First-principles data

TiMoN$_{2}$ (P6$_{3}$/mmc), under 8 GPa by DFT (PBEsol) → atomic volume 9.4 Å^3/atom
Zr$_{3}$Si$_{3}$N$_{8}$ (C2) by SevenNet-0 (machine-learned potential) → atomic volume 12.2 Å^3/atom
Ru3Pd2Ge2Si3 (Cmmm), at 1.5 GPa by DFT (PBEsol) → atomic volume 13.3 Å^3/atom
GaYN$_{2}$ (P$\bar{4}$m2) by WC → atomic volume 14.7 Å^3/atom
Na$_{2}$Au$_{2}$PbGe (Cm), (001) plane strained biaxially by +1.5% by PET-OMAD-S (machine-learned potential) → atomic volume 22.6 Å^3/atom
CsAuSe (Cmcm), +1.2% uniaxial strain along [100] by MACE-MPA-0 (machine-learned potential) (remark: doubtful: it relaxed to a cell whose proportions differ from the given one's by over 8%) → atomic volume 39.3 Å^3/atom; vs experiment: unstrained CsAuSe (Cmcm): volume = 35.34 Å³/atom (diffraction)
aluminium (Al) (Fm$\bar{3}$m) by DFT (r2SCAN) → atomic volume 15.9 Å^3/atom; vs experiment: volume = 16.60 Å³/atom (diffraction)
CoNi$_{3}$Si$_{4}$ (R3), (0001) plane strained biaxially by +1.5% by PET-OMAD-S (machine-learned potential) → atomic volume 11.1 Å^3/atom
coesite (silicon(IV) oxide) by DFT (PBEsol) → atomic volume 11.6 Å^3/atom; vs experiment: volume = 12.71 Å³/atom (diffraction)
Hf$_{3}$ZrSe$_{5}$Te$_{3}$ (Pm) by PBE+D3(BJ) → atomic volume 26.0 Å^3/atom
Hf2ZrTiO8 (Pmm2) by DFT (PBE) → atomic volume 11.0 Å^3/atom
Sc2InN3 (P-3m1), +2% biaxial strain in the (10-10) plane by PET-OMAD-S (machine-learned potential) → atomic volume 11.9 Å^3/atom
tantalum(III) nitride (TaN) (P6$_{3}$mc) by DFT (LDA) → atomic volume 12.5 Å^3/atom; vs experiment: TaN (P6/mmm): volume = 11.28 Å³/atom (diffraction)
LiCuSi$_{2}$ (Cmcm) by MACE-MPA-0 (machine-learned potential) → atomic volume 15.7 Å^3/atom
MoSeTe (R3m) by SevenNet-0+D3(BJ) (machine-learned potential) → atomic volume 22.4 Å^3/atom
Nb$_{2}$CN (P4/mmm), (001) plane strained biaxially by -1% by DFT (r2SCAN) → atomic volume 10.8 Å^3/atom
TiMoAl6 (P4/mmm) by PET-OMat-S (machine-learned potential) → atomic volume 15.4 Å^3/atom
CoFe (R-3m) by DFT (PBEsol) → atomic volume 10.8 Å^3/atom; vs experiment: CoFe (Pm-3m): volume = 11.66 Å³/atom (diffraction)
CdCu$_{5}$O$_{6}$ (Cm) by DFT (LDA) → atomic volume 11.3 Å^3/atom
ordered MoS$_{0.25}$Se$_{1.75}$ (Cm), under 1 GPa by GFN1-xTB (tight binding) → atomic volume 19.5 Å^3/atom
ordered InP$_{0.375}$As$_{0.625}$ (Pm), ordered, space group Pm, 50% unlike pairs by GFN1-xTB (tight binding) → atomic volume 27.5 Å^3/atom
MnRuZn$_{3}$Sn$_{2}$ (Pnma) by DFT (PBE) → atomic volume 17.1 Å^3/atom
tellurium-I by PBE+D3(BJ) → atomic volume 31.7 Å^3/atom; vs experiment: volume = 34.00 Å³/atom (diffraction)
cubic potassium hexachlorotellurate(IV) (Fm$\bar{3}$m), under 1 GPa by DFT (r2SCAN) → atomic volume 27.7 Å^3/atom; vs experiment: K2TeCl6 (Fm-3m) at ambient pressure: volume = 28.96 Å³/atom (diffraction)